[SOGGA] monoclinic In₃GaAl₃P₇ [Cm], neutral vacant phosphorus site (site 7 of 7), vs. pure elements, 42 atoms/cell (remark: doubtful: it includes the strain energy of another functional's geometry): E_form = 2.18 eV
[PET-OMAD-S (machine-learned potential)] trigonal ZrOsAs [P31m], neutral vacant arsenic site (next to 3 Os and 6 Zr), vs. pure elements, 27 atoms/cell: E_form = 3.57 eV
[GGA-PBEsol] Rb2KMnF6 [I4/m], O substituting for F (4-fold site), 1 in 18: M_tot per cell = 11 μ_B, maximum site-projected spin moment = 3.338 μ_B
[TASK] (0001)-oriented rhombohedral Ag₂ZrCl₆ surface [R-3], t_film = 11.7 Å: EA = 3.92 eV
[GGA-PBEsol] Mn₄FePtNi₄, (110)-oriented film, ~9 Å thick, indexed on the ordered crystal's axes: vacuum work function = 4.04 eV
[DFT-LDA] Mn5Si3-type Y₅Si₃, barium-on-yttrium substitution (15-fold site), site fraction 1/20: DOS within ~0.4 eV of EF = 0.710 states/eV per atom
[AM05] fergusonite lanthanum niobate [C2/c], lutetium-on-niobium substitution, site fraction 1/4: theoretical widest band gap in the vicinity of the Fermi level = 3.438 eV, theoretical occupied-unoccupied gap = 0.000 eV; vs measured: undoped LaNbO4 (monoclinic fergusonite, C2/c): band gap 4.35 eV (powder, UV-vis diffuse reflectance)
[r2SCAN meta-GGA] Sc8As4SbPSe2 [C2/m]: E_form = -1.64 eV atom⁻¹